| Compound | Symmetry | System | Theory | Remark | Result | lab value |
|---|---|---|---|---|---|---|
| In<sub>3</sub>LaPt | No. 107 | -1% isotropic strain within the (001) plane | r2SCAN meta-GGA | without LO-TO splitting | top optical phonon 187 cm⁻¹ | - |
| C<sub>2</sub>MoSi | No. 160 | - | DFT (PBEsol) | - | elastic constant C13 121.5 GPa; elastic constant C33 435.8 GPa; elastic constant C44 74.11 GPa; Poisson's ratio (Hill average) 0.307; longitudinal speed of sound in a polycrystal 8.152 km/s; transverse speed of sound in a polycrystal 4.304 km/s | - |
| AsBi<sub>2</sub>Sb<sub>5</sub>Ti<sub>4</sub> | No. 38 | +2.4% isotropic strain within the (010) plane | DFT (PBEsol) | - | density of states within about 0.4 eV of the Fermi level 0.480 states/eV per atom; energy relative to the unstrained cell 13.84 meV/atom; mean in-plane stress, positive in tension 4.154 GPa | - |
| wurtzite CdS | No. 186 | uniaxial strain ε = -1% along [0001] | DFT (PBEsol) | without LO-TO splitting | top optical phonon 297 cm⁻¹ | CdS (F-43m): highest zone-centre phonon = 246 cm⁻¹ (film, 4.1 nm, 100 K, in situ resonant Raman) |